* In2GaAlO6 (R3, #146): PBEsol atomic volume 10.9 Å³/atom
* rhombohedral Fe$_4$Mn$_{13}$Er$_2$ (#160): PBE atomic volume 13.1 Å³/atom
* rhombohedral Ga$_4$AlP$_2$Bi$_3$ (#160): LDA atomic volume 26.1 Å³/atom
* tetragonal Ti$_3$La$_2$Na$_2$O$_{10}$ (#139), +1.5% isotropic strain within the (001) plane: PET-OMAD-S (machine-learned potential) atomic volume 12.6 Å³/atom [expt.: unstrained Ti3La2Na2O10 (I4/mmm): volume 12.36 Å³/atom (diffraction)]
* rock-salt SnP: optB86b-vdW atomic volume 21.6 Å³/atom
* ZnTe (F-43m), -3% biaxial strain in the (110) plane: SevenNet-l3i5 (machine-learned potential) atomic volume 28.5 Å³/atom [expt.: unstrained ZnTe (F-43m): volume 28.22 Å³/atom (diffraction)]
* rhombohedral Si$_3$C (#160), ε_[1$\bar{1}$00] = -4.5%, uniaxial: LDA atomic volume 13.5 Å³/atom
* rhombohedral ordered Si$_{0.5}$Ge$_{0.4}$Sn$_{0.1}$ (#160), under 4 GPa pressure: MACE-MPA-0 (machine-learned potential) atomic volume 21.8 Å³/atom